DFT results

PBEsol run on BaTaNO2 (Imma) finished: atomic volume = 14 Å3/atom
rVV10 run on SiSe2 (P-3m1) finished: atomic volume = 22 Å3/atom [measured: SiSe2 (Ibam): volume 28.25 Å³/atom (diffraction)]
OFR2 run on MgVN2 (P6_3/mmc) finished: atomic volume = 9 Å3/atom
HSE06 run on NbRh4Al (F-43m) finished: atomic volume = 15 Å3/atom
PBEsol run on La3Ga4Sn2 (C2/m) finished: atomic volume = 25 Å3/atom
PET-OMat-S+D3(BJ) (machine-learned potential) run on ScAgV2O7 (C2) finished: atomic volume = 14 Å3/atom
HSE06 run on Ti5Fe4Au (P4/mmm) finished: atomic volume = 13 Å3/atom
PBEsol run on Ti2V2Si4As3P (I4mm) finished: atomic volume = 14 Å3/atom
r²SCAN run on ordered Sn0.2Si0.8C (R3m) finished: atomic volume = 11 Å3/atom
rev-vdW-DF2 run on BS (P63mc) finished: atomic volume = 12 Å3/atom
PET-OMat-S (machine-learned potential) run on ScNb2Al4 (I4/mmm) finished: atomic volume = 18 Å3/atom
PBEsol run on Hf2Zr3N4 (P-3m1) finished: atomic volume = 13 Å3/atom
MACE-MPA-0 (machine-learned potential) run on ordered Ta8Al0.5Ga0.5 (C2/m) finished: atomic volume = 18 Å3/atom
HSE06 run on K2Au2HfTe4 (C222) finished: atomic volume = 33 Å3/atom
PET-OMAD-S (machine-learned potential) run on ordered HgS0.2Te0.8 (Imm2), under biaxial strain of +1% in the (010) plane finished: atomic volume = 33 Å3/atom
PBEsol run on HfZrO2Se2 (Pmm2), P = 10 GPa finished: atomic volume = 18 Å3/atom